When ZrMo3Si4 [Pmm2, #25] is calculated with PET-OMat-S (machine-learned potential) (remark: doubtful: it relaxed to a cell whose proportions differ from the given one's by over 8%; without LO-TO splitting), the maximum zone-center phonon frequency (no LO-TO splitting) is 422 cm-1. When GaAl2As3 [P3m1, #156] is calculated with PBE, the volume per atom is 23.7 A^3/atom. We ran HSE06@PBE on rubidium cadmium fluoride [Pm-3m, #221] and found that its calculated lowest direct band-gap energy E_dir is 6.599 eV. We ran GW (G0W0 from PBE) on zinc silicon nitride [P3m1, #156] (under uniaxial strain of +2% in the [0001] direction) and found that its calculated lowest direct band-gap energy E_dir is 1.631 eV. We ran PBE on YVO3 [Pnma, #62] (Pnma symmetry before optimization) (remark: doubtful: it includes the strain energy of another functional's geometry) and found that its formation energy is -3.03 eV/atom. We ran PBEsol on IrAgCu [P3m1, #156] and found that its crystallographic density Dx is 14.35 g/cm3, its avg. NN distance rNN is 2.624 Å, its unit cell dimension a is 2.702 Å, its c lattice constant is 6.657 Å and its mean bond length between the Ir site and its 12 nearest neighbours is 2.715 Å. We ran rSCAN on Ga3AlN4 [P-43m, #215] (under uniaxial strain of -1% in the [111] direction) and found that its volume per atom is 11.3 A^3/atom. We ran HSE06@PBE on body-centered tetragonal zinc oxide ((001) in-plane biaxial strain of +3%) and found that its calculated lowest direct band-gap energy E_dir is 2.417 eV. In the lab, unstrained ZnO (P63mc) shows a band gap of 3.2 eV (bulk). When HfSnPtSe6 [P3m1, #156] (under uniaxial strain of -1% in the [1-100] direction) is calculated with HSEsol (remark: doubtful: the step to a band edge, which was taken from another method's bands, may not hold here), the calculated lowest direct band-gap energy E_dir is 1.411 eV. When MnSi12C2 [Imma] is calculated with PBE, the magnetization M is 0.00 μB per atom. When Zn3SeTe2 [I-4m2] is calculated with PBEsol (remark: doubtful), the ε∞ (isotropic average) is 8.677. When sodium bismuth titanate [P4mm, #99] is calculated with SevenNet-l3i5+D3(BJ) (machine-learned potential) (remark: without LO-TO splitting), the maximum zone-center phonon frequency (no LO-TO splitting) is 774 cm-1. When wurtzite BeSe [P63mc] is calculated with PBE (remark: without LO-TO splitting), the maximum zone-center phonon frequency (no LO-TO splitting) is 549 cm-1. In the lab, BeSe (F-43m) shows a highest zone-centre phonon of 501 cm⁻¹ (film, Raman scattering). We ran PBE on BaCa2PAs [P4mm] (-1.6% biaxial strain in the (100) plane) and found that its calculated lowest direct band-gap energy E_dir is 1.791 eV. We ran PBE on W3MoSe8 [Pmm2, #25] (remark: doubtful: it includes the strain energy of another functional's geometry) and found that its formation energy is -0.56 eV/atom. When μ-Nb7Co6 ((0001) in-plane biaxial strain of +4.5%) is calculated with LDA, the average DOS within approximately ±0.4 eV of the Fermi level is 1.157 states/eV per atom.